DFT results

Calculations on the reaction CH3COOH + Si(OH)3(NHSiH3) → Si(OH)3(OC(O)(CH3)) + SiH3(NH2) in aqueous solution (undissociated solutes at 1 mol L⁻¹ in pure water, no explicit solvent molecules) with ωB97M-V/C-PCM//B3LYP-D4 (remark: checked against only a few measurements) yield a ΔG at 25 °C of -18.3 kJ/mol.
With rev-vdW-DF2//r2SCAN+rVV10, we obtain for EtCOOH adsorbed on Si0.5Ge0.5(100)-(2×1), with one H on each dimer atom (coverage 0.82 per nm², intact) (remark: not checked against measurements; one random arrangement of the alloy; at best metastable, as a reacted form is lower in r2SCAN+rVV10) an adsorption energy, defined as E(adsorbate/surface) − E(surface) − E(free adsorbate) of -0.32 eV.
With transition-state theory with Eckart tunneling on r2SCAN-D4//ωB97X-D3(BJ), we obtain for the gas-phase reaction HfCpCl3 + Si(OCH3)(OSiH3)3 → Hf(OSi(OSiH3)3)Cl3 + cyclo[CH(CH3)CHCHCHCH] (second reactant: a molecular model of a methoxy group; surface modeled: silica) (remark: not checked against measurements; another of the model's groups binds in the highest saddle, which may lie too low) a log10(k_∞/cm³ molecule⁻¹ s⁻¹) at 100 °C of -49.8, a log10(k_∞/cm³ molecule⁻¹ s⁻¹) at 200 °C of -43.1, a log10(k_∞/cm³ molecule⁻¹ s⁻¹) at 300 °C of -38.6 and a log10(k_∞/cm³ molecule⁻¹ s⁻¹) at 400 °C of -35.4.
Calculations on the gas-phase ion-pair formation e⁻ + Ge(OH)(OtBu) → Ge(OH)⁺ + OtBu⁻ + e⁻ with r2SCAN-D4//ωB97X-D3(BJ) (remark: not checked against measurements) yield a minimum energy thermochemically required for the reaction at 0 K of 9.15 eV.
With ωB97M-V//ωB97X-D3(BJ), we obtain for gaseous RuCl (name: ruthenium monochloride) a ruthenium 4d content of the orbital vacated by vertical electron removal of 90 %, a chlorine 3p content of the orbital vacated by vertical electron removal of 9 % and an RMS radius of the vertically ionized orbital of 1.2 Å.
With HSE06, we obtain for a substitutional Au dopant complexed with a substitutional Al dopant in Si-I (charge +1, spin 1/2, about Cs symmetry, nucleus: Au with 3 Si at 2.42 to 2.45 Å and 1 Al at 2.56 Å, part of the defect, 2.42 Å from the atom with the most spin) a spin-up minus spin-down electron count in the atom's Voronoi cell of 0.148 electrons, a PAW-sphere s spin population of the atom of -0.004 electrons, an atomic p spin population ρ_p (PAW sphere) of 0.081 electrons and an atomic d spin population ρ_d (PAW sphere) of 0.021 electrons.
Calculations on hexagonal Pd5Sr (P6/mmm) with r²SCAN yield a cell parameter a of 5.411 Å and a c of 4.392 Å. When it is measured, a = 5.383, c = 4.392 Å (diffraction).
With CCSD(T)//PBE0-D3(BJ), we obtain for the gas-phase reaction NiI2 + SiH4 → NiHI + SiH3I (remark: not checked against measurements; the program warned about an electronic state; a large T1 diagnostic) a ΔrH(298 K) of 78.9 kJ/mol.
Calculations on the reaction Ta(NMe2)5 → Ta(NMe2)4* + NMe2* (Ta(NMe2)5 = pentakis(dimethylamido)tantalum) on amorphous Al2O3 surface with an OH density of 7.2 nm⁻² (1.11 nm² surface unit cell) with ωB97M-V//r2SCAN+rVV10 (remark: r2SCAN+rVV10 missed its lab check on barriers; a higher saddle may lie on the way; a lower path may exist; crowded by its periodic images; includes a rearrangement of the surface; one patch of a glass that a learned potential made; other bonds change too; the slab has a lower form) yield a barrier height measured from the adsorbed state of 3.01 eV.
With HSE06, we obtain for Co on the Mg site in rock-salt MgO (most stable configuration of each charge state) (remark: the supercell may bias an open shell's anisotropy; not checked against measurements) a slope of the defect formation energy versus biaxial strain in the (001) plane (tensile positive) for charge state 0 of -9 meV/% and a slope of defect formation energy vs. axial tensile strain, uniaxial stress in the [110] direction, q = 0 of -5 meV/%.
With r2SCAN ΔSCF, we obtain for a Ga atom (neighbours O at 1.79, 1.81, 1.85 and 1.86 Å; nearest metal In at 2.88 Å) in low-density amorphous InGaZnO4 (5.24 g/cm³) (melt-quench model no. 6, without defects) (remark: not checked against measurements; a learned potential made the glass) a gallium 2p core-level binding energy minus its mean value in the film without defects of -0.32 eV.
With rev-vdW-DF2, we obtain for the reaction NH* → H* + N* on Ir(111) precovered with 7.8 NH per nm² (1.03 nm² cell) (remark: not checked against measurements) a ΔE_r (each adsorbed species calculated separately) of -0.13 eV.
Calculations on the surface reaction Ti(N(CH3)2)4(ads) → Ti(N(CH3)2)3(ads) + N(CH3)2(ads) on Al3Ti(110) with Al termination with rev-vdW-DF2 (remark: this method puts whole depositions too far uphill) yield a ΔE_r (each adsorbed species calculated separately) of -1.34 eV.
Calculations on surface-bound MoBr2 on silicon-terminated Mo5Si3(110) with rev-vdW-DF2 yield a net Bader charge of the adsorbate of -0.61 e, an adsorption-induced work function change at a coverage of one adsorbate per 1.01 nm² of -0.34 eV and a highest harmonic vibrational frequency of the adsorbate of 221 cm^-1.
With r2SCAN with HSE06 band edges + a polaron self-interaction correction, we obtain for Sb on the Ti site in rutile (TiO2) (remark: this method missed its lab check on levels) a zero-phonon line for hole capture in charge state 0 of 3.17 eV, a Franck–Condon relaxation energy on hole trapping by the 0 charge state of 0.66 eV, an avg. phonon energy (h⁺ capture at q = 0) of 82 meV, a lower limit of the Huang-Rhys parameter for hole capture at q = 0 of 8.1, a classical hole capture barrier from the configuration coordinate diagram (initial charge 0) of 2.40 eV and a full width at half maximum of the emission band at 300 K for hole capture at charge 0 of 0.57 eV.
With r²SCAN, we obtain for Si-doped monoclinic ZrO2 (P21/c) with 12.5% of cation sites substituted (fully relaxed, single Zr28Si4O64 SQS) (remark: not checked against measurements; the monoclinic phase is strongly distorted; a more distorted form of the stress-free monoclinic phase is lower) a short lattice constant of the pseudocubic cell of 5.074 Å, an intermediate-length cell edge in the pseudocubic setting of 5.129 Å and a maximum pseudocubic lattice parameter of 5.366 Å.